{"compound": "Sc2NCl2", "space_group": "P-3m1", "method": "vdW-DF3-opt2", "ρ [g/cm^3]": 3.44, "energy above the lowest-energy combination of other phases [meV/atom]": -50, "total density of states (TDOS) at EF [per eV per atom]": 0.28}
{"compound": "orthorhombic perovskite lanthanum yttriate", "system": "wavelength: 160, thickness: 2000, diameter: 50, bias: 3, gap: HSE06, bands: semilocal", "method": "HSE06, with r2SCAN's spin-orbit correction", "computed photodiode band gap [eV]": 6.32}
{"compound": "IrCuB", "space_group": "Fdd2", "system": "(010) surface", "method": "DFT-r2SCAN", "surface energy per unit area [J/m2]": 2.0}
{"compound": "MgSn2O5", "space_group": "Cmcm", "method": "r2SCAN+rVV10", "κL along the highest-κ direction at 300 K (r2SCAN, BTE) [W/m-K]": 11.56}
{"compound": "Ca2Ni2In", "space_group": "Cmmm", "method": "DFT-r2SCAN", "remark": "the magnetic order is undecided", "magnetization M [μB per atom]": 0.0}
{"compound": "VFe6Ge", "space_group": "P4/mmm", "method": "r2SCAN+DMFT at 600 K with a fixed double counting, paramagnetic, with an assumed rate for phonons", "dc resistivity ρ at T = 600 K (DMFT) [μΩ·cm]": 161, "DMFT thermopower in the paramagnetic state at 600 K [μV K⁻¹]": -19}
{"compound": "Pr3Cu4Si4", "space_group": "Immm", "method": "DFT-r2SCAN", "ρ [g/cm^3]": 6.46, "energy above the lowest-energy combination of other phases [meV/atom]": 76, "total density of states (TDOS) at EF [per eV per atom]": 0.23}
{"compound": "Mg2HgF6", "space_group": "P4_2/mnm", "method": "DFT-r2SCAN", "ρ [g/cm^3]": 5.30, "energy above the lowest-energy combination of other phases [meV/atom]": 46, "cohesion energy [eV/atom]": 4.07}
{"compound": "ScGa2", "space_group": "Imma", "method": "DFT-r2SCAN", "phonon-limited resistivity at 300 K along the most conductive direction (r2SCAN, with any spin-orbit correction) [μΩ·cm]": 21.11}
{"compound": "dizinc titanate", "space_group": "Fd-3m", "system": "temperature: 300, mass of: Zn, mass: 50.9", "method": "Boltzmann equation in PET-MAD, on a structure that the potential relaxed and DFT didn't, with Zn's mass set to 50.9", "relative coherence contribution to the lattice thermal conductivity at 300 K (BTE, machine-learned potential, mass of one element modified) [%]": 7.98, "four-phonon scattering fraction for heat-carrying phonons at 300 K (BTE, MLIP, one element's mass changed) [%]": 6.5, "mean free path Λ50 at which the normalized cumulative κ_lat reaches 0.5 (BTE with an ML potential, one element's mass modified, T = 300 K) [nm]": 46.1, "phonon BTE thermal conductivity in the a direction at 300 K from an ML potential with a modified mass for one atomic species [W/m-K]": 10.00, "lattice thermal conductivity along the b axis at 300 K from the Boltzmann transport equation using a machine-learning potential with the atomic mass of one element changed [W/m-K]": 10.00, "phonon thermal conductivity in the c direction at 300 K from the Boltzmann transport equation using a machine-learned interatomic potential, with one element's mass altered [W/m-K]": 10.00}
{"compound": "PbIn2S4(001)", "space_group": "Pnma", "method": "r2SCAN+rVV10", "surface energy per unit area [J/m2]": 0.6}
{"compound": "Ge3As2P", "space_group": "C2/m", "method": "r2SCAN+rVV10", "κL along the highest-κ direction at 300 K (r2SCAN, BTE) [W/m-K]": 33.63}
{"compound": "YAuO2", "space_group": "P6_3/mmc", "method": "DFT-r2SCAN", "ρ [g/cm^3]": 8.00, "energy above the lowest-energy combination of other phases [meV/atom]": 59, "cohesion energy [eV/atom]": 5.75}
{"compound": "ScP5O14", "space_group": "Pnma", "method": "DFT-HSE06", "computed bandgap [eV]": 6.6}
{"compound": "Y4Zr3O12", "space_group": "P-1", "method": "DFT-r2SCAN", "average sound velocity vm [km s⁻¹]": 4.31, "fastest elastic wave speed in any crystal direction [km s⁻¹]": 7.61, "lowest elastic wave velocity along any direction [km s⁻¹]": 3.22, "longitudinal acoustic impedance of the polycrystalline aggregate [MRayl]": 38.8, "Cahill's glass limit of the phonon thermal conductivity at 300 K [W/m-K]": 1.20}
{"compound": "Sn2Se3", "space_group": "P-3m1", "method": "rev-vdW-DF2", "magnetization M [μB per atom]": 0.0}
{"compound": "MnCo5Al4", "space_group": "R-3m", "method": "DFT-r2SCAN", "ΔEf [eV/atom]": -0.5}
{"compound": "Li2CuSb", "space_group": "F-43m", "method": "DFT-r2SCAN", "ρ [g/cm^3]": 5.30, "energy above the lowest-energy combination of other phases [meV/atom]": 33, "cohesion energy [eV/atom]": 2.87}
{"compound": "Hf4Co", "space_group": "Cmcm", "method": "DFT-r2SCAN", "G [GPa]": 47, "E [GPa]": 125}
{"compound": "Pr2Ga2Ge", "space_group": "Immm", "method": "DFT-r2SCAN", "G [GPa]": 35, "E [GPa]": 90}
{"compound": "TiIrSi(112)", "space_group": "Pnma", "method": "DFT-r2SCAN", "surface energy per unit area [J/m2]": 2.2}
{"compound": "Ca5Al2Bi6", "space_group": "Pbam", "method": "DFT-r2SCAN", "magnetization M [μB per atom]": 0.0}
{"compound": "silver pyrotungstate", "space_group": "P-1", "method": "r2SCAN+rVV10", "ΔEf [eV/atom]": -1.8}
{"compound": "Ba2AuScO4", "space_group": "P4/mmm", "method": "DFT-HSE06", "computed bandgap [eV]": 3.0}
{"compound": "Sc3O4Br", "space_group": "Cmcm", "method": "DFT-r2SCAN", "ρ [g/cm^3]": 4.11, "energy above the lowest-energy combination of other phases [meV/atom]": 28, "cohesion energy [eV/atom]": 6.61}
{"compound": "Os2Al3", "space_group": "I4/mmm", "method": "the Boltzmann equation for a metal (on r2SCAN's electron-phonon coupling, with PBEsol's spin-orbit correction)", "conduction-electron mean free path at 300 K calculated with r2SCAN plus any correction for spin-orbit interaction [nm]": 8.1, "ρph(300 K) from r2SCAN with any SOC correction [μΩ·cm]": 22.05, "r2SCAN resistivity of a square wire of width 8 nm at 300 K, including any spin-orbit correction [μΩ·cm]": 29.7, "electron Drude lifetime τD at T = 300 K from r2SCAN, with spin–orbit correction if any [fs]": 15.4, "ratio of worst-direction to best-direction resistivity in r2SCAN, after any SOC correction": 3.91, "phonon-limited resistivity at 300 K along the most conductive direction (r2SCAN, with any spin-orbit correction) [μΩ·cm]": 16.58}
{"compound": "Hf9Re4As", "space_group": "P6_3/mmc", "method": "DFT-r2SCAN", "magnetization M [μB per atom]": 0.0}
{"compound": "NiAuSn2", "space_group": "P-3m1", "method": "DFT-r2SCAN", "volume [Å³ per atom]": 20}
{"compound": "double perovskite NiMnIn2O6", "method": "r2SCAN+rVV10", "computed bandgap [eV]": 1.8}
{"compound": "BaMn2Ge2", "space_group": "I4/mmm", "method": "DFT-r2SCAN", "largest atomic magnetic moment [μ_B]": 3.93, "saturation magnetization [T]": 0.00, "magnitude of the spin polarisation of the Fermi-level density of states [%]": 0.00, "energy gain of the FM state over the most stable alternative spin configuration [meV per magnetic atom]": -92, "observed": "ordered moment 3.6 μB (for Mn, 2 K, neutron diffraction)"}
{"compound": "GaSi2As", "space_group": "I-42d", "method": "r2SCAN+rVV10", "G [GPa]": 56, "E [GPa]": 135}
{"compound": "Ba2Ga3Sn", "space_group": "P3m1", "method": "DFT-r2SCAN", "magnetization M [μB per atom]": 0.0}